compound & symmetry & system & theory & remark & theoretical band gap [eV] & experiment \\
\hline
monoclinic NaSb(PO$_4$)$_2$ & C2/m & - & HSE & - & 4.5 & - \\
trigonal TlIn$_2$(BO$_3$)$_3$ & P-3c1 & - & evGW0 & - & 4.4 & - \\
cubic Bi$_3$Ti$_3$O$_{11}$ & Pn-3 & - & r²SCAN & - & 0.0 & - \\
LiZn2GaO4 & Pmn21 & - & an optimally tuned hybrid with spin-orbit coupling & - & 4.8 & - \\
monoclinic Cu$_3$Cr$_2$IrO$_6$ & C2/m & - & HSE & - & 2.9 & - \\
rhombohedral dilead trioxide & R-3 & - & r2SCANh & - & 2.9 & - \\
RbKPbSnBr2Cl4 & P21/m & - & G0W0 with spin-orbit coupling & - & 4.0 & - \\
cubic Pm$_3$BiO$_6$ & Ia-3 & - & r²SCAN & 4f levels left out & 2.8 & - \\
RbSrB3O6 & C2221 & - & r²SCAN & - & 4.8 & - \\
orthorhombic Li$_3$AgZn$_2$Ge$_2$O$_8$ & P222 & - & HSE & - & 2.8 & - \\
tetragonal BaY$_2$MgAl$_2$Hf$_2$O$_{12}$ & I-42d & - & HSEsol & - & 6.0 & - \\
weberite strontium pyroantimonate & - & - & HSE & - & 3.3 & band gap 3.86 eV \\
neodymium indium oxide perovskite & - & - & HSE & 4f levels left out & 4.3 & band gap 4.13 eV (orthorhombic perovskite, ceramic, diffuse reflectance spectroscopy) \\
tetragonal Na$_2$BaCu$_2$Mo$_3$O$_{12}$ & I4$_1$/acd & - & r²SCAN & - & 1.4 & - \\
LiSiB & F-43m & start: HSE06 & GW (G0W0@HSE06) & - & 0.9 & - \\
tetragonal Pt$_6$GeSi & I-42m & - & r²SCAN & - & 0.0 & - \\